Calculated properties

Q: What does DFT (PBEsol) give for ordered Mg0.5Zn0.5O (P3m1, No. 156)?
A: The V/N is 11.9 A^3/atom.

Task: estimate the DFT (PBE) result for the Si_Ga defect (6-fold site) in α-Ga4GeO8 (1 in 8).
Answer: a 12.32 angstrom, b-axis length 3.040 angstrom, c-axis lattice parameter 9.536 angstrom, doped-site bond distance d_avg, averaged over the 6 nearest neighbours 1.852 angstrom and change in average atomic volume -0.562 %

Task: estimate the DFT (PBE) result for the (001) tetragonal barium peroxide surface (10.3 Å film).
Answer: electron affinity 2.11 eV

Q: What does DFT-LDA give for a free-standing 2D crystal of silicon carbide (P-6m2, No. 187) (2 layers)?
A: The energy of cleavage is 0.44 J/m².

Q: What does DFT-LDA give for the Ge_In defect in a sheet of InBiS3 (1 in 7)?
A: The total spin magnetic moment of the cell is 1 μ_B and the maximum local spin moment is 0.240 μ_B.

Task: estimate the DFT (PBEsol) result for the In_Al defect (next to 1 Ag and 4 Al) in Al6AgAuLa2 (Cmm2, No. 35) (1 in 18).
Answer: substitution energy 0.21 eV

Q: What does DFT-LDA give for the V_N^{0} defect (site 7 of 8) in ordered Ge0.5Si2.5N4 (Pm, No. 6) (28-atom cell, from the pure elements) (remark: doubtful: it includes the strain energy of another functional's geometry)?
A: The defect formation energy is 4.20 eV.

Task: estimate the DFT (PBE) result for the Sn_Ni defect (site 2 of 2) in Ni4MgS8 (R-3m, No. 166) (1 in 8) (remark: doubtful).
Answer: DOS within ~0.4 eV of E_F 0.460 states/eV per atom and spin polarization near the Fermi level 23.22 %

Experimentally, PdBi (P63/mmc) has a volume of 22.04 Å³/atom (diffraction).
Q: What does DFT (PBE) give for PdBi (P63/mmc, No. 194)?
A: The V/N is 23.6 A^3/atom.

Q: What does r2SCAN meta-GGA give for Al2GaIn2P5 (R3m, No. 160)?
A: The a is 3.988 angstrom, the c-axis lattice parameter is 48.97 angstrom, the calculated density is 3.753 g cm⁻³, the mean NN distance is 2.398 angstrom and the smallest interatomic separation is 2.351 angstrom.

In the lab, AlAs (F-43m) shows an electron affinity of 3.5 eV (approximate value).
Q: What does PBE+D3(BJ)-ATM give for the (11-20) wurtzite aluminum arsenide surface (P63mc, No. 186) (6.0 Å film)?
A: The electron affinity is 4.44 eV.

Task: estimate the DFT (PBE) result for the (100) PtSmSi3 surface (I4mm, No. 107) (4.3 Å film).
Answer: surface formation energy 1.04 J/m²

Task: estimate the DFT (PBE) result for a sheet of HfSeS (P3m1) (2 layers).
Answer: computed bandgap 0.71 eV

Task: estimate the HSE06 hybrid DFT result for NiNaKF6 (F-43m, No. 216) (remark: doubtful: it includes the strain energy of another functional's geometry).
Answer: E_mix (ref. K2NiF6 and Na2NiF6, both Fm-3m) 11.21 meV atom⁻¹

Q: What does DFT (PBE) give for the (100) surface of RuNi (C2/m) (4.2 Å film)?
A: The electron work function is 4.84 eV.

Q: What does DFT (PBEsol) give for the (110) zinc oxide surface (F-43m, No. 216) (8.0 Å film)?
A: The surface formation energy is 1.05 J/m².